Simulation summary

[r²SCAN] B2 RuAl: V/N = 13 Å^3/atom; vs experiment: volume 13.39 Å³/atom (diffraction)
[DFT-LDA] TiSi3O8 (R3m), at 1.5 GPa: V/N = 18 Å^3/atom
[rev-vdW-DF2] moschelite (HgI) (I4/mmm): V/N = 35 Å^3/atom; vs experiment: volume 35.39 Å³/atom (diffraction)
[MACE-MPA-0 (machine-learned potential)] VNbC2 (P-6m2), -1.5% biaxial strain in the (0001) plane: V/N = 10 Å^3/atom
[rev-vdW-DF2] Mo3WSe2Te6 (Pm), -0.5% biaxial strain in the (001) plane: V/N = 24 Å^3/atom
[MACE-MPA-0 (machine-learned potential)] Ba2PSbSe6 (Fm-3m): V/N = 28 Å^3/atom
[DFT-LDA] GeSi3C4 (Pmm2), at 2 GPa: V/N = 11 Å^3/atom
[SevenNet-l3i5+D3(BJ) (machine-learned potential)] AgInSi2O6 (I-42m), at 12 GPa: V/N = 9 Å^3/atom
[MS2] rock-salt PbTe (Fm-3m): V/N = 33 Å^3/atom; vs experiment: volume 33.36 Å³/atom (120 K, diffraction)
[DFT-LDA] In2GaSb3 (indium gallium antimonide) (P3m1), +1% biaxial strain in the (0001) plane: V/N = 32 Å^3/atom
[r²SCAN] copper(II) sulphide (P42/mmc): V/N = 18 Å^3/atom; vs experiment: CuS (P63/mmc): volume 17.04 Å³/atom (diffraction)
[PBE+D3(BJ)] Mo3ReS8 (molybdenum rhenium sulfide) (P-6m2): V/N = 17 Å^3/atom
[GGA-PBE] HfSiC2 (P3m1), P3m1 order with 38% unlike pairs: V/N = 13 Å^3/atom
[r²SCAN] TiTaWCo9 (P3m1): V/N = 11 Å^3/atom
[SevenNet-0 (machine-learned potential)] Mg2TlAlI8 (magnesium thallium aluminum iodide) (Cmmm): V/N = 39 Å^3/atom
[r²SCAN] Hf3Ge (hafnium germanide) (Pm-3n): V/N = 20 Å^3/atom
[EAM (force field)] CuCo2Ni3 intermetallic (C2/m): V/N = 11 Å^3/atom
[GGA-PBEsol] MnSe (P63/mmc) (remark: not the ground state): V/N = 17 Å^3/atom; vs experiment: MnSe (P63mc): volume 24.70 Å³/atom (diffraction)
[PET-OMat-S (machine-learned potential)] AlSr2SbO6 (Fm-3m), +2.25% uniaxial strain along [110]: V/N = 12 Å^3/atom
[r²SCAN] cubic double perovskite barium yttrium tantalate, at 2.5 GPa: V/N = 15 Å^3/atom
[PBE+U] V2Cr2TlO10 (vanadium chromium thallium oxide) (C2/m): V/N = 14 Å^3/atom
[PET-MAD-S 1.6 (machine-learned potential)] Nb4CN3 (C2/m), C2/m order: V/N = 11 Å^3/atom
[GGA-PBE] WRu2Al (P4/mmm): V/N = 14 Å^3/atom
[r2SCAN+D3(BJ)] HfZrTa2Se8 (hafnium zirconium tantalum selenide) (P2/m), +1.5% biaxial strain in the (001) plane: V/N = 24 Å^3/atom
[r2SCAN+D3(BJ)] NbZr3Se8 (niobium zirconium selenide) (Pmm2): V/N = 25 Å^3/atom
[r²SCAN] B2 RuTi, at 4.5 GPa: V/N = 14 Å^3/atom; vs experiment: RuTi (Pm-3m) at ambient pressure: volume 14.42 Å³/atom (diffraction)
[r²SCAN] NiLiF3 (Pm-3m) (remark: doubtful): V/N = 12 Å^3/atom
[PET-OMat-S (machine-learned potential)] InAl7N8 (P3m1): V/N = 11 Å^3/atom
[r²SCAN] Ti3ZrSi3Ge (Pm), -1.2% biaxial strain in the (001) plane: V/N = 16 Å^3/atom
[GGA-PBE] AlInNSb (P3m1), -1% uniaxial strain along [0001]: V/N = 22 Å^3/atom
[PET-MAD-S 1.6 (machine-learned potential)] sinoite (disilicon dinitride oxide), -2.4% biaxial strain in the (001) plane: V/N = 11 Å^3/atom; vs experiment: unstrained Si2N2O (Cmc21): volume 11.82 Å³/atom (diffraction)
[PBE+D3(BJ)] matlockite-type SrFBr (P4/nmm): V/N = 22 Å^3/atom